{"formula": "orthorhombic Co3 Ni1 Si4 Zr2", "sg": "C222", "xc": "BEEF-vdW", "net magnetization [Bohr magnetons per atom]": 0.05}
{"formula": "hexagonal C1 Mn1 N2", "sg": "P6_3/mmc", "xc": "MS2", "remark": "not the ground state", "net magnetization [Bohr magnetons per atom]": 1.25}
{"formula": "tetragonal Ir6 Mn1 Ta1", "sg": "P4/mmm", "case": "FM configuration", "xc": "WC", "net magnetization [Bohr magnetons per atom]": 0.33}
{"formula": "MoMnSe4", "sg": "C2/m", "xc": "r2SCAN+rVV10", "net magnetization [Bohr magnetons per atom]": 0.65}
{"formula": "GdSc2ZnN", "sg": "P4/mmm", "xc": "LDA (VWN)", "net magnetization [Bohr magnetons per atom]": 1.48}
{"formula": "monoclinic Fe5 Pt2", "sg": "C2/m", "case": "using the Fe5Co2 cell parameters", "xc": "TM", "net magnetization [Bohr magnetons per atom]": 1.74}
{"formula": "monoclinic B2 Ba2 Mn1 O6", "sg": "C2/m", "case": "alternating spin-up and spin-down (110) planes", "xc": "PBEsol", "net magnetization [Bohr magnetons per atom]": 0.00}
{"formula": "orthorhombic Au2 V1", "sg": "Immm", "xc": "optB88-vdW", "remark": "not the ground state", "net magnetization [Bohr magnetons per atom]": 0.56}
{"formula": "orthorhombic Cd1 Mn1 S1 Se1", "sg": "Pmm2", "case": "ferromagnetic", "xc": "HSE06", "net magnetization [Bohr magnetons per atom]": 1.25}
{"formula": "orthorhombic Al1 Fe5 Ni6", "sg": "Immm", "xc": "PBEsol", "net magnetization [Bohr magnetons per atom]": 1.29}
{"formula": "trigonal Ca3 Hf1 Mn2 O9", "sg": "P-3m1", "xc": "r2SCAN", "net magnetization [Bohr magnetons per atom]": 0.00}
{"formula": "tetragonal Mn1 Ni4", "sg": "I4/m", "xc": "LDA", "net magnetization [Bohr magnetons per atom]": 0.30, "measured": "Ni0.8Mn0.2 (alloy): saturation moment per atom = 0.43 μB (96 K, at elevated temperature, not extrapolated to 0 K, magnetization)"}
{"formula": "tetragonal Al6 La1 Mn1", "sg": "P4/mmm", "case": "using the SrMnAl6 cell parameters", "xc": "r2SCAN", "net magnetization [Bohr magnetons per atom]": 0.37}
{"formula": "monoclinic Hf1 Ir1 O6 Sr2", "sg": "C2/m", "case": "pressure: 10 GPa", "xc": "PBEsol", "net magnetization [Bohr magnetons per atom]": 0.06}
{"formula": "tetragonal Al4 Mn1 Ni5", "sg": "P4/mmm", "xc": "r2SCAN", "net magnetization [Bohr magnetons per atom]": 0.45}
{"formula": "cubic Pt3 V1", "sg": "Pm-3m", "case": "pressure: 6 GPa", "xc": "PBEsol", "net magnetization [Bohr magnetons per atom]": 0.31, "measured": "Pt3 V1 (Pm-3m) at ambient pressure: saturation moment per atom = 0.025 μB (4.2 K, high-field magnetization to 150 kOe)"}
{"formula": "tetragonal Fe2 I2 O4 Sr3", "sg": "I4/mmm", "xc": "PBEsol", "net magnetization [Bohr magnetons per atom]": 0.59}
{"formula": "orthorhombic Cr2 Mo1 N4 Ti1", "sg": "Pmm2", "case": "pressure: 4.5 GPa", "xc": "PBEsol", "net magnetization [Bohr magnetons per atom]": 0.38}
{"formula": "cubic In3 Mn1 Sr1", "sg": "Pm-3m", "xc": "r2SCAN", "net magnetization [Bohr magnetons per atom]": 0.00}
{"formula": "tetragonal Fe7 Mn3 Ni2 Pd2", "sg": "P4mm", "xc": "PBEsol", "remark": "doubtful: the cells may be in different spin or electronic states, so their differences needn't come from the stated change", "net magnetization [Bohr magnetons per atom]": 0.87}
{"formula": "monoclinic Cr3 Na1 O6", "sg": "Cc", "xc": "PBE+U", "net magnetization [Bohr magnetons per atom]": 0.70}
{"formula": "trigonal Al10 Ti1 W1", "sg": "P312", "case": "(0001) plane strained biaxially by +1%", "xc": "HSE06", "remark": "doubtful", "net magnetization [Bohr magnetons per atom]": 0.10}
{"formula": "Ni2Fe2Co2Pd", "sg": "Pm", "case": "Pm order with 42% unlike pairs", "xc": "r2SCAN", "net magnetization [Bohr magnetons per atom]": 1.58}
{"formula": "tetragonal Mn3 Ni2 Pd3 Pt2", "sg": "P4mm", "xc": "HSE06", "remark": "doubtful: it relaxed to a cell whose proportions differ from the given one's by over 8%", "net magnetization [Bohr magnetons per atom]": 1.61}